Computed values

orthorhombic Er5As4Se (Immm, No. 71) by r2SCAN (remark: 4f moments left out) → magnetization M 0.00 Bohr magnetons per atom
orthorhombic indium aluminum nitride InAlN2 (Pmc21, No. 26) by Boltzmann equation in r2SCAN → fractional contribution of intermode tunnelling to κph at T = 300 K from the phonon Boltzmann equation in r2SCAN 0.00 %, max/min LTC anisotropy at 300 K (DFT-r2SCAN + BTE) 1.56, lattice thermal conductivity along the least conductive direction at 300 K (r2SCAN) 62.6 W/m-K, average frequency-normalised phonon linewidth at 300 K (Boltzmann transport, r2SCAN) 0.40 %, Tr(κL)/3 at 300 K from DFT (r2SCAN) and the Boltzmann transport equation 75.29 W/m-K
BaPdGe2 (Pmmn) by r2SCAN, from the optical spectrum → Drude plasma energy ħω_p 4.02 eV
orthorhombic tantalum niobium oxide TaNbO5 (100) surface (Pnma, No. 62) by r2SCAN → E_surf 0.67 J m⁻²
monoclinic SrLaMgTaO6 (Pc, No. 7) by r2SCAN+rVV10 → modulus of rigidity 85 GPa, Young's modulus (Y) 215 GPa
Cu2PSe3 (Imm2), (101) surface by r2SCAN → E_surf 0.19 J m⁻²
MnFe3Al4 (P4/mmm), (110) surface by r2SCAN → E_surf 1.83 J m⁻²
ZrPd6Zn (P4/mmm), (101) surface by r2SCAN → E_surf 1.79 J m⁻²
Hf2CS MAX phase by r2SCAN → ρ_calc 11.21 g/cm³, formation energy with respect to competing phases -45 meV per atom, cohesive energy Ec 7.31 eV atom⁻¹, DOS at the Fermi level 0.14 per eV per atom
hexagonal BaFe2Al9 intermetallic (P6/mmm, No. 191) by r2SCAN → ρ_calc 3.76 g/cm³, formation energy with respect to competing phases -11 meV per atom, cohesive energy Ec 3.91 eV atom⁻¹, DOS at the Fermi level 0.46 per eV per atom [observed: density 3.64 g/cm³ (single crystal, measured density)]
hR24-tungsten triboride by r2SCAN → current spin polarization P (majority minus minority) 0.00 %, smallest principal plasma frequency 3.13 eV, plasma frequency maximized over polarization directions 3.36 eV, product of bulk resistivity and electron mean free path 31.7 10⁻¹⁶ Ω m², ρλ along the best axis 30.8 10⁻¹⁶ Ω m², highest ρλ among the transport axes 32.2 10⁻¹⁶ Ω m²
orthorhombic Ta2BC (111) surface (Cmcm, No. 63) by r2SCAN → E_surf 2.27 J m⁻²
scheelite-type silver pertechnetate by r2SCAN → volume 13.5 Å^3/atom [observed: volume 13.84 Å³/atom (100 K, diffraction)]
tetragonal SrAgTeF (P4/nmm, No. 129) by phonons at Γ and the response to a field (r2SCAN+rVV10) → static relative permittivity supplied to AMSET 12.6, effective polar optical phonon energy ħω_po 25 meV
tetragonal titanium niobium carbide Ti4NbC4 (I4/m, No. 87) by r2SCAN → r2SCAN plasma frequency 3.69 eV, line resistivity at 8 nm linewidth and 300 K (square cross-section, r2SCAN) 42.6 micro-ohm cm, phonon-limited resistivity at 77 K from the Ziman formula (r2SCAN) 2.73 micro-ohm cm, electron transport lifetime τtr at 300 K (Drude model, r2SCAN) 11.2 fs, phonon-limited (1/ρ)(dρ/dT) at T = 300 K 0.473 % per K, r2SCAN electrical resistivity anisotropy ratio (max/min) 1.58
rhombohedral CsK(ClO4)2 (R-3m, No. 166) by Boltzmann equation in r2SCAN → average frequency-normalised phonon linewidth at 300 K (Boltzmann transport, r2SCAN) 55.70 %
MnB (Cmcm) by PBEsol → mean spin polarisation of the phonon-limited current -2 %, maximum spin polarization of the phonon-limited current over all directions 41 %, magnitude of the mean phonon-limited current spin polarization 2 %, phonon-limited electrical resistivity at 300 K in the lowest-resistivity direction 16.98 micro-ohm cm
Y4As3S (I4/mmm) by G0W0 from r2SCAN → G0W0 quasiparticle lifetime of electrons 2 eV above the Fermi level 7.0 fs, mean free path for inelastic scattering of 2 eV electrons at the G0W0 level 4.9 nm, mean free path for inelastic scattering of 5 eV electrons at the G0W0 level 1.1 nm, G0W0 hole lifetime at 2 eV 16.7 fs, inelastic mean free path (IMFP) of 2 eV holes from G₀W₀ 7.4 nm
trigonal cesium platinum carbide Cs2PtC2 (P-3m1, No. 164) by r2SCAN → heat of formation -0.18 eV atom⁻¹
orthorhombic ThOs2SiC (Cmcm, No. 63) by r2SCAN → modulus of rigidity 93 GPa, Young's modulus (Y) 245 GPa
rhombohedral bismuth scandium telluride BiSc3Te2 (R-3m, No. 166) by r2SCAN, from the optical spectrum → Drude plasma energy ħω_p 2.88 eV
monoclinic Li4Sr3Ge2N6 (C2/m, No. 12) by r2SCAN → modulus of rigidity 59 GPa, Young's modulus (Y) 146 GPa
monoclinic Th2NiIr intermetallic (P21/m, No. 11) by PBEsol → phonon-limited electrical resistivity at 300 K in the lowest-resistivity direction 14.34 micro-ohm cm, electrical resistivity anisotropy ratio (max/min) 1.43, electron-phonon resistivity at 77 K in the Ziman approximation 3.57 micro-ohm cm, phonon-limited (1/ρ)(dρ/dT) at T = 300 K 0.343 % per K, Drude relaxation time at 300 K 11.6 fs, plasma frequency (PBEsol) 5.02 eV
MoCr5 (Cmmm) by r2SCAN, for the best-conducting or the mean polarisation (remark: above a zero of ε1 at 0.60 eV that is too damped to count) → energy of the first plasmon for the polarisation of highest conductivity or averaged over polarisations 10.11 eV